At the r2SCAN meta-GGA level, HgP2 [Pna21] (temperature: 300) shows a lattice thermal conductivity along the most conductive direction at 300 K (BTE, r2SCAN) of 2.52 W/m-K, an isotopically pure average lattice thermal conductivity at 300 K (r2SCAN, BTE) of 1.95 W/m-K, a proportion of heat-carrying phonon scattering due to four-phonon interactions in an r2SCAN BTE calculation at 300 K of 17.0 %, a mean free path above which phonons carry half of the heat at 300 K (Boltzmann transport, r²SCAN) of 97.9 nm, an a-axis lattice thermal conductivity at 300 K (r2SCAN, phonon BTE) of 1.99 W/m-K and a BTE-calculated b-direction phonon thermal conductivity κph at 300 K in r2SCAN of 1.31 W/m-K. According to HSE06 hybrid DFT, Au2SiTe3 [Cmc21] has a calculated electronic band gap of 0.2 eV. According to r²SCAN+U, NaFePO4 [P21/c] has a density of 2.90 g/cm^3 and an energy above the convex hull of competing phases of 40 meV atom⁻¹. Measurements on NaFePO4 (maricite, Pnma) find a density of 3.66 g/cm³ (measured specific gravity, natural mineral). According to HSE06 hybrid DFT, monoclinic Ti4WO11 (titanium tungsten oxide) [C2] (temperature: 300) has a lattice thermal conductivity along the c axis at 300 K (BTE, HSE06) of 3.22 W/m-K. At the r2SCAN meta-GGA level, low-temperature 2H-barium manganite shows a largest site-resolved magnetic moment of 2.39 μB, a μ0M of 0.00 T and a lowest energy among non-FM spin configurations, referenced to FM of -153 meV per magnetic atom. Experiment gives it an ordered moment of 1.31 μB (for Mn, at 1.7 K, by neutron diffraction, on a powder). According to Boltzmann equation in r²SCAN, chalcopyrite ZnSiSb2 (temperature: 300) has a mean κ_lat at T = 300 K obtained by solving the phonon Boltzmann equation with r2SCAN force constants of 20.52 W/m-K, a worst-direction phonon thermal conductivity kph at 300 K (Boltzmann transport, r2SCAN) of 19.78 W/m-K, a lattice thermal conductivity anisotropy ratio κ_max/κ_min at 300 K (BTE, r2SCAN) of 1.06, a r2SCAN BTE mode-averaged phonon linewidth normalized by frequency at 300 K of 0.54 % and a relative coherence contribution to the lattice thermal conductivity at 300 K (BTE, r2SCAN) of 0.64 %. According to r2SCAN meta-GGA, monoclinic MgHgAs8 (magnesium mercury arsenide) [P21] has a rigidity modulus of 21 GPa and a tensile modulus of 54 GPa. At the r2SCAN meta-GGA level, tetragonal Li3 N6 O10 Y13 [P4/mmm] shows a formation energy per atom of -2.7 eV atom⁻¹. At the r2SCAN meta-GGA level, orthorhombic Rb4NaGaP2 (rubidium sodium gallium phosphide) [Ibam] shows a formation energy per atom of -0.4 eV atom⁻¹. At the r²SCAN+U level, trigonal Ag1 La1 Mn2 O9 Sr3(11-20) [P3] (remark: may be polar) shows an E_surf of 1.0 J m-2. At the r2SCAN meta-GGA level, rhombohedral Pd3Te2 (palladium telluride) [R32] (no spin) shows a density of 8.87 g/cm^3, a cohesive energy (E_coh) of 3.76 eV atom⁻¹ and a density of states at the Fermi level of 0.337 per eV per atom. Experimentally, Pd3Te2 (Rh3Te2 type, Cmcm) has a density of 9.87 g/cm³ (X-ray density, X-ray diffraction). At the at 0 K, r²SCAN level, trigonal Na2MgCdP2 (sodium magnesium cadmium phosphide) [P3m1] shows a largest clamped electro-optic coefficient of 4.07 pm/V, a constant-strain EO figure of merit n³r in the most favorable direction of 97.4 pm/V and a largest clamped electro-optic figure of merit n³r/ε with ε along the field of 5.57 pm/V. According to r2SCAN meta-GGA, a (0001)-oriented surface of trigonal Na2Sr2N (sodium strontium nitride) [P-3m1] has an E_vac − EF of 3.4 eV. At the HSE06, on the structure from r²SCAN+rVV10 level, rhombohedral O3 S1 Sn4 [R3] shows an ion-clamped dielectric constant from the HSE06 hybrid functional of 7.84. At the HSE06 hybrid DFT level, trigonal As1 Bi1 F5 Pb2 Tl1 [P3m1] shows a calculated electronic band gap of 1.3 eV. At the r2SCAN meta-GGA level, Bi2TiO5 [Cmc21] shows a K0 of 39 GPa. At the r²SCAN+rVV10 level, triclinic Cl5 Ga3 O1(21-1) [P-1] (remark: perhaps lowered by a distortion) shows an E_surf of 0.1 J m-2. At the r2SCAN meta-GGA level, hexagonal WMoC2 (tungsten molybdenum carbide) [P-6m2] shows a TDDFT absorption depth at 30.4 nm of 13.3 nm, a TDDFT absorption depth at 58.4 nm of 5.0 nm, a R(30.4 nm) from TDDFT of 0.86 % and a R(58.4 nm) from TDDFT of 35.0 %. According to r2SCAN meta-GGA, orthorhombic VMnCo4Ge2 (vanadium manganese cobalt germanide) [Amm2] (no spin) has a density of 9.00 g/cm^3, a cohesive energy (E_coh) of 4.22 eV atom⁻¹ and a density of states at the Fermi level of 1.073 per eV per atom. At the r²SCAN+rVV10 level, 3C-silicon carbide(331) [F-43m] (remark: may be polar) shows an E_surf of 4.0 J m-2. As measured, SiC (hexagonal, P63mc) has a mean surface energy of 3 J/m². At the PBE0 level, rhombohedral LuCdF5 (lutetium cadmium fluoride) [R-3] (remark: without LO-TO splitting) shows a highest phonon wavenumber at q = 0 (without LO–TO splitting) of 531 1/cm. At the r²SCAN+rVV10 level, cubic Pb3MnTe4 (lead manganese telluride) [Pm-3m] shows a largest site-resolved magnetic moment of 4.66 μB, a μ0M of 0.00 T and a lowest energy among non-FM spin configurations, referenced to FM of -16 meV per magnetic atom. According to r²SCAN+U, rhombohedral MgNiPt2O6 (magnesium nickel platinum oxide) [R3] has a rigidity modulus of 76 GPa and a tensile modulus of 202 GPa. According to r2SCAN meta-GGA, orthorhombic Ge1 S2 Sn1 [Pmn21] has an energy separation to the next conduction band at the CBM of 1.29 eV, a minimum splitting between the top two valence bands near the VBM of 0.14 eV, a hole effective mass in the lightest direction of 0.26 m₀, a mh* along the heaviest direction of 2.91 m₀, an abs(Ev↑ − Ev↓) of 0.00 eV and an energy separation between the highest and second-highest valence bands at the VBM k-point of 0.49 eV. At the Boltzmann equation in r²SCAN level, VW6O12 [P1] shows a relative coherence contribution to the lattice thermal conductivity at 300 K (BTE, r2SCAN) of 1.79 % and a r2SCAN BTE mode-averaged phonon linewidth normalized by frequency at 300 K of 1.23 %. According to Boltzmann equation in the hybrid HSE06, orthorhombic HfSnO4 (hafnium tin oxide) [P21212] has a κC/(κP + κC) at 300 K (phonon BTE, HSE06) of 1.95 %, a ratio of largest to smallest principal lattice thermal conductivity at 300 K from the phonon Boltzmann equation at the HSE06 level of 1.62, a phonon thermal conductivity κph at 300 K in the direction of poorest heat conduction, calculated with HSE06 of 9.90 W/m-K, an average fractional linewidth Γ/ω at T = 300 K from the HSE06 phonon BTE of 1.12 % and a HSE06-BTE ⟨κl⟩ at 300 K of 13.77 W/m-K. At the r2SCAN meta-GGA level, monoclinic La1 Nb2 O24 Sr7 Ta4 V2 [C2] shows a volume per atom of 13 Å³/atom. At the r²SCAN0 level, tetragonal tristrontium silicate (Sr3SiO5) [P4/ncc] shows an ε_inf of 3.00, a frequency of the lowest Γ-point optical mode of 60 1/cm and a highest Γ-point phonon frequency including LO–TO splitting of 1027 1/cm. According to DFT (PBEsol), cubic intermetallic Y2RhAg(211) [Fm-3m] has an E_surf of 1.3 J m-2. At the r²SCAN+DMFT at 600 K with a fixed double counting level, rhombohedral intermetallic FeZn3 [R-3m] (double counting: fixed, bands: r2scan, kelvin: 600) shows a sensitivity of the electrical resistivity to a factor-of-ten decrease in the assumed scattering rate of 17 %, a thermoelectric power factor S²σ of the paramagnetic phase at 600 K from DMFT of 10.7 μW/(cm K²) and a κe(600 K) from paramagnetic DMFT of 10.0 W/m-K. At the r2SCAN meta-GGA level, a (010)-oriented surface of orthorhombic HfSn3O8 (hafnium tin oxide) [Cmmm] shows a VBM depth below vacuum of 7.7 eV. According to r²SCAN+U, AlCr12Rh7O48 [R3] has a calculated Kane parameter Ep for the transition across the lowest direct bandgap of 0.03 eV, a calculated absorption onset relative to the band gap of 0.02 eV, a birefringence at 589 nm of 0.030 and a refractive index at 589 nm of 2.71.